[r2SCAN+rVV10] lead(II) oxide (PbO) (Pnma, orthorhombic), -3% biaxial strain in the (100) plane: volume per atom = 18 Å3/atom [experiment: unstrained PbO (P4/nmm): volume = 19.65 Å³/atom (30 K, diffraction)]
[PET-MAD-S 1.6 (machine-learned potential)] thallium hexafluorophosphate (TlPF6) (R-3m, rhombohedral): volume per atom = 15 Å3/atom [experiment: TlPF6 (Pa-3): volume = 15.64 Å³/atom (diffraction)]
[DFT-LDA] inverse perovskite Sc3AlC: volume per atom = 17 Å3/atom
[GAM] In2GaAlP4 (P3m1, trigonal), at 6 GPa: volume per atom = 22 Å3/atom
[DFT-LDA] Pb2SeTe (R-3m): volume per atom = 30 Å3/atom
[GGA-PBEsol] KLaO2 (P6_3/mmc, hexagonal): volume per atom = 18 Å3/atom [experiment: KLaO2 (R-3m): volume = 18.49 Å³/atom (diffraction)]
[DFT-LDA] Cu3N (P6322): volume per atom = 10 Å3/atom [experiment: Cu3N (Pm-3m): volume = 13.87 Å³/atom (diffraction)]
[HSE] SiGe (P6_3mc, hexagonal), +1% biaxial strain in the (10-10) plane: volume per atom = 22 Å3/atom
[HISS] Mo3AlGa2Sb3 (Fmm2, orthorhombic), -2.4% biaxial strain in the (100) plane: volume per atom = 16 Å3/atom
[r²SCAN] L10 AuCu (P4/mmm, tetragonal), -0.8% uniaxial strain along [001]: volume per atom = 15 Å3/atom [experiment: unstrained AuCu (P4/mmm): volume = 14.39 Å³/atom (diffraction)]
[r²SCAN] Pt5InAl4 (P4/mmm, tetragonal): volume per atom = 15 Å3/atom
[GGA-PBEsol] Zr2TiRh3 (P4/mmm, tetragonal): volume per atom = 16 Å3/atom
[r²SCAN] Cu4SnSb (R-3m, rhombohedral): volume per atom = 17 Å3/atom
[r²SCAN] Sn3Ge5 (P-43m, cubic): volume per atom = 27 Å3/atom
[r2SCAN+D3(BJ)-ATM] Ba2MgAl2As4 (C2/m, monoclinic): volume per atom = 25 Å3/atom
[r²SCAN] SrAuAs (P6_3/mmc, hexagonal): volume per atom = 25 Å3/atom
[CAM-B3LYP] mercury(II) oxide (HgO) (R3m, rhombohedral): volume per atom = 18 Å3/atom [experiment: HgO (Imm2): volume = 16.13 Å³/atom (diffraction)]
[DFT-LDA] Sc2ZnAl3 (P6_3/mmc, hexagonal): volume per atom = 17 Å3/atom
[SCAN] Zr6Ge2Al (P-62m): volume per atom = 21 Å3/atom
[WC] rutile molybdenum dioxide (P4_2/mnm, tetragonal): volume per atom = 11 Å3/atom [experiment: volume = 11.02 Å³/atom (diffraction)]
[DFT-LDA] Pd2InGa (Fm-3m, cubic): volume per atom = 15 Å3/atom
[PET-OMAD-S (machine-learned potential)] Au3In (P4/mmm, tetragonal): volume per atom = 18 Å3/atom [experiment: Au3In (Pmmn): volume = 17.98 Å³/atom (diffraction)]
[r²SCAN] Zr6Ag3AlIn2 (Cmmm, orthorhombic): volume per atom = 20 Å3/atom
[HSE] Zr3Ni2Ga (P4/mmm): volume per atom = 17 Å3/atom
[HSE] Ti4Ir (I4/m, tetragonal): volume per atom = 16 Å3/atom
[GGA-PBEsol] In2AlGaAs2Sb2 (Pm): volume per atom = 28 Å3/atom
[PET-OMat-S (machine-learned potential)] LuTaC2 (R-3m, rhombohedral): volume per atom = 13 Å3/atom
[r²SCAN] Au4InSn3 (Pmm2): volume per atom = 23 Å3/atom
[BLYP] NiRhCo8 (P4/m, tetragonal): volume per atom = 12 Å3/atom
[GGA-PBEsol] Na2LiN9 (C2/m, monoclinic): volume per atom = 13 Å3/atom
[MACE-MPA-0 (machine-learned potential)] Ca3Pd6SnPb2 (Immm, orthorhombic): volume per atom = 20 Å3/atom
[r²SCAN] Al5P2AsSb2 (R3m), -2% biaxial strain in the (0001) plane: volume per atom = 24 Å3/atom